First-principles data

We ran PBE on O6RuSnSr2 (C2/m) and found that its magnetic moment per atom is 0.20 μ_B/atom.
When IrCoNiAl3 (P4mm) is calculated with LDA (VWN), the magnetic moment per atom is 0.03 μ_B/atom.
We ran PBEsol on europium telluride (Fm-3m) (ε_[111] = +2%, uniaxial) and found that its magnetic moment per atom is 3.49 μ_B/atom.
Measurements on Li2CuO2 (Immm) find a saturation moment per atom of 0.198 μB (single crystal, in a saturating field, 1.45 K, pulsed-field magnetization to 60 T). We ran LDA on lithium cuprate (C2/c) (remark: doubtful) and found that its magnetic moment per atom is 0.07 μ_B/atom.